Measurements on bulk SiP (Cmc21) find a band gap of 1.71 eV. Calculations on an isolated sheet of orthorhombic silicon monophosphide (space group Cmc21) (1 layer) with HSE06 yield a calculated direct band gap of 2.695 eV.

With WC, we obtain for NiIn3 (space group C2/m) a calculated bandgap of 0.00 eV.

With PBE, we obtain for tetragonal Ir3Rh intermetallic (space group I4/mmm) an electronic density of states near the Fermi level (within about 0.2 eV) of 1.000 states/eV per atom and a ⟨vF⟩ of 5.593 10⁵ m/s.

With PBEsol+D3, we obtain for an isolated sheet of monoclinic diarsenic tritelluride (As2Te3) (space group C2/m) (3 layers) an average electron effective mass of 0.07 m_0.

With PBE, we obtain for spinel lithium zinc chloride a formation energy from the elements of -1.55 eV/atom.

Measurements on GaTe (C2/m) find a band gap of 1.67 eV (nanostructure, 4 layers, room-temperature photoluminescence peak). With rSCAN, we obtain for an isolated sheet of rhombohedral gallium monotelluride (GaTe) (space group R3m) (1 layer) a calculated bandgap of 1.82 eV.

Calculations on a (010)-oriented surface of orthorhombic ditantalum pentoxide (Ta2O5) (space group Pmmn) (19.5 Å film) with revTPSS yield an ionization potential (IP) of 5.59 eV.

Calculations on a (11-20)-oriented surface of trigonal SnSi3C4 (space group P3m1) (8.0 Å film) with HSE06@PBE yield an E_vac − E_CBM of 4.43 eV.

With PET-OMAD-S (machine-learned potential), we obtain for triclinic Pd4Se4Te3S (space group P1) a formation energy from the elements of -0.28 eV/atom.

As measured, TaCr2 (P63/mmc) has a volume of 14.11 Å³/atom (diffraction). Calculations on hexagonal TaCr2 intermetallic (space group P63/mmc) with PET-OMAD-S (machine-learned potential) yield an average volume per atom of 13.4 Å³ per atom.

With PBEsol, we obtain for a Te dopant on a P site in zinc blende gallium monophosphide (space group F-43m) (1 in 16) a ΔE_sub of 1.53 eV.

Calculations on orthorhombic magnesium cadmium zinc oxide (MgCdZnO3) (space group Cmc21) with SevenNet-l3i5 (machine-learned potential) yield a formation energy from the elements of -1.68 eV/atom.

With r2SCAN, we obtain for a Zn dopant on an Al site in B2 AlNi (1 in 16) a lattice parameter a of 2.862 angstrom, an average bond length at the dopant site (8 nearest neighbors) of 2.500 angstrom and a volumetric strain based on volume per atom of 0.030 %.

With PBEsol, we obtain for rhombohedral aluminum indium nitride (AlInN2) (space group R-3m) a lattice parameter a of 3.076 angstrom and a c-axis lattice parameter of 15.26 angstrom.

With PBEsol, we obtain for rhombohedral indium aluminum oxide (InAlO3) (space group R3c) a compression modulus of 184 GPa.

With PBE+D3(BJ), we obtain for a (0001)-oriented surface of rhombohedral gallium aluminum oxide (GaAlO3) (space group R-3) (8.8 Å film) an ionization potential (IP) of 6.61 eV.